First-principles data

With PET-OMat-S (machine-learned potential), we obtain for Al5N2As3 (R3m) (at 3 GPa) a volume of 17.2 Å3/atom. Calculations on PbH2CdO2Cl2 (P3m1) with r²SCAN yield a volume of 16.6 Å3/atom. Measurements on PbS (Fm-3m) at ambient pressure find a volume of 26.15 Å³/atom (diffraction). With SevenNet-0 (machine-learned potential), we obtain for monoclinic PbS (No. 11) (under 1.5 GPa) a volume of 29.6 Å3/atom. Calculations on ZrMo2N3 (P4/mmm) with vdW-DF3-opt1 yield a volume of 10.7 Å3/atom. Calculations on tetragonal Hf₅BN₄ (No. 87) with r2SCAN+rVV10+SOC yield a volume of 11.9 Å3/atom. Calculations on tetragonal Hf₂MoIn (No. 123) with optB86b-vdW yield a volume of 19.7 Å3/atom. Experimentally, WRh3 (P63/mmc) has a volume of 14.00 Å³/atom (diffraction). Calculations on WRh3 (P63/mmc) with GGA-PBEsol yield a volume of 13.9 Å3/atom. Calculations on orthorhombic CoCuTi₂ (No. 44) with r²SCAN yield a volume of 13.6 Å3/atom.